DFT results

| Formula | Symmetry | System | Functional | Remark | Result | experiment |
|---|---|---|---|---|---|---|
| ordered AlAs0.5Sb0.5 | P3m1 | - | PBE | - | computed widest DOS gap near the Fermi level EF 0.342 eV; computed E_gap (HOMO-LUMO) 0.342 eV | - |
| Rb4HCl3 | P4/mmm | - | PBEsol | - | computed minimum direct band gap 3.449 eV | - |
| Al3PAs2 | Imm2 | - | HSE06@PBE | - | computed widest DOS gap near the Fermi level EF 2.153 eV; computed E_gap (HOMO-LUMO) 2.153 eV | - |
| PdPtSi2 | Pmc21 | - | PET-OMAD-S (machine-learned potential) | - | polycrystalline shear modulus in the Voigt-Reuss-Hill approximation 59.72 GPa; E_VRH 160.4 GPa | - |
| BiSbS3 | C2/m | sheet, 2 layers | r2SCAN+rVV10 | - | ionisation energy 5.95 eV | - |
| WTe2 | Pmn21 | I incorporated on the Te sublattice (I_{Te}) (site 3 of 4), 1 in every 16 substituted | PBE+D3(BJ) | - | a-axis lattice constant 3.499 angstrom; b-axis length 6.253 angstrom; lattice parameter c 13.75 angstrom; ⟨d⟩ from the doped site to its 3 NNs 2.740 angstrom; ΔV_atom/V_atom 0.945 % | - |
| (101)-oriented rutile GeO2 surface | - | film thickness 9.7 Å | LDA | doubtful: it includes the strain energy of another functional's geometry | surface energy per unit area 1.90 J/m² | - |
| Sn8AuPd | C222 | - | PBE | doubtful | electronic density of states near the Fermi level (within about 0.2 eV) 0.449 states/eV per atom | - |
| rock salt SrSe | Fm-3m | - | PBEsol | - | atomic volume 29.9 Å³ per atom | volume = 30.23 Å³/atom (diffraction) |
| SnHfS2Se2 | Pm | - | LDA | - | atomic volume 23.1 Å³ per atom | - |
| Hg3Cd3Se5Te | P3m1 | neutral Se-site vacancy (V_{Se}) (site 5 of 5), supercell size: 36 atoms, reference: pure elements | PW91 | doubtful: it includes the strain energy of another functional's geometry | defect formation enthalpy ΔHf 1.67 eV | - |
| BiSb3Se2Te4 | Cm | neutral Te-site vacancy (V_{Te}) (site 3 of 4), 30 atoms per supercell | revPBE+D3(BJ) | - | computed widest DOS gap near the Fermi level EF 0.260 eV; computed E_gap (HOMO-LUMO) 0.260 eV | - |
| W3NbS8 | Pmm2 | neutral S-site vacancy (V_{S}) (site 1 of 4), supercell size: 24 atoms, reference: pure elements | r2SCAN | doubtful: it includes the strain energy of another functional's geometry | defect formation enthalpy ΔHf 3.36 eV | - |
| BeGePAs | R3m | - | PET-OMat-S (machine-learned potential) | - | bulk modulus B 72 GPa | - |
| (001)-oriented Cr2MoGe6 surface | C222 | film thickness 20.0 Å | PBE | doubtful | surface energy per unit area 1.13 J/m² | - |
| Al7Ni | P-6m2 | - | PET-OMat-S (machine-learned potential) | without LO-TO splitting | highest optical phonon frequency at Γ 338 cm⁻¹ | - |